First-principles data

We ran r2SCAN meta-GGA on GdPtAl (space group Pnma) and found that its volume is 20.0 Å³ per atom.
When PrAsS (space group Pnma) (no spin) is calculated with DFT (PBE) (remark: 4f levels left out), the calculated band gap is 0.00 eV.
When KNi₂AlO₆ (space group P3̄1m, no. 162) is calculated with HSE06 hybrid DFT, the calculated least direct gap is 3.47 eV.
When CsTlHfO₃ (space group P4/nmm, no. 129) is calculated with HSE06 hybrid DFT, the volume is 20.8 Å³ per atom.
When NaAgF₄ (space group I4/mcm, no. 140) is calculated with DFT (PBEsol), the density is 4.24 g/cm³. When it is measured, the density is 4.23 g/cm³ (KBrF4 type, powder, X-ray density).
We ran r2SCAN meta-GGA on Li2PtAs2 (space group P-3m1) and found that its volume is 16.7 Å³ per atom.
We ran r2SCAN meta-GGA on LiCo₂BO₄ (space group I4̄2m, no. 121) and found that its magnetic moment is 0.00 μB per atom.
We ran r2SCAN+rVV10 on BiCdO₂I (space group C2/m, no. 12) and found that its magnetic moment is 0.00 μB per atom.
We ran r2SCAN+rVV10 on LaBi₂Te₂F₂ (space group R3̄m, no. 166) and found that its formation energy is -2.05 eV per atom.
When CoThN (space group P4/nmm, no. 129) is calculated with r2SCAN meta-GGA, the formation energy is -0.97 eV per atom.
When Na4BeN2 (space group R-3m) is calculated with r2SCAN meta-GGA, the magnetic moment is 0.00 μB per atom.
We ran r2SCAN+rVV10 on Li₂NiS₂ (space group P3̄m1, no. 164) and found that its formation energy is -0.99 eV per atom.
We ran r2SCAN+rVV10 on Li₄ScMgBi₃ (space group R3m, no. 160) and found that its calculated band gap is 0.20 eV.
When zinc-blende CaTe is calculated with DFT (PBE), the formation energy is -1.41 eV per atom. In experiments on CaTe (B1, Fm-3m), the formation enthalpy is -263.6 kJ/mol (298.15 K).
We ran r2SCAN meta-GGA on Fe₅SnS₈ (space group R3̄m, no. 166) and found that its density is 4.23 g/cm³, its energy above competing phases is 6 meV/atom, its cohesive energy is 4.12 eV/atom and its states at Fermi level is 0.57 per eV per atom.
We ran r2SCAN+rVV10 on CaMg₂As₂ (space group P3̄m1, no. 164) and found that its volume is 23.1 Å³ per atom. Experimentally, it has a volume of 23.26 Å³/atom (diffraction).
We ran r2SCAN+U on Ba₂CoTaO₆ (space group I4/mmm, no. 139) and found that its lead of parallel spins with both orders on one structure is -28.5 meV per magnetic atom, its change of the lead of parallel spins for each 1% more volume is 1.30 meV per magnetic atom, its excess volume of parallel spins over the opposed order is 0.11 % and its size of the moments with parallel spins over that in the opposed order is 1.01.
We ran r2SCAN meta-GGA on CdS₂O₇ (space group C2, no. 5) and found that its density is 3.42 g/cm³, its energy above competing phases is 16 meV/atom and its cohesive energy is 4.09 eV/atom.
We ran r2SCAN meta-GGA on NiGa₃ (space group Cmmm, no. 65) and found that its density is 7.08 g/cm³, its cohesive energy is 3.53 eV/atom and its states at Fermi level is 0.34 per eV per atom.
We ran r2SCAN meta-GGA on KAlSiS₄ (space group I222, no. 23) and found that its density is 2.02 g/cm³, its energy above competing phases is -46 meV/atom and its cohesive energy is 4.23 eV/atom.
We ran DFT (PBE) on URuSb (space group P-62m) and found that its formation energy is -0.30 eV per atom.
We ran r2SCAN meta-GGA on Hf2Zr3Sb3 (space group P63/mcm) and found that its largest atomic moment is 0.21 μB, its magnetisation is 0.08 T, its size of the spin polarisation at Fermi level is 24 % and its lead of parallel spins over the best other order is 8 meV per magnetic atom.
When SiB₅C (space group C2/m, no. 12) is calculated with DFT (PBE), the formation energy is 0.17 eV per atom.
When BaAgSb (space group P6₃/mmc, no. 194) is calculated with HSE06 hybrid DFT, the calculated least direct gap is 1.09 eV.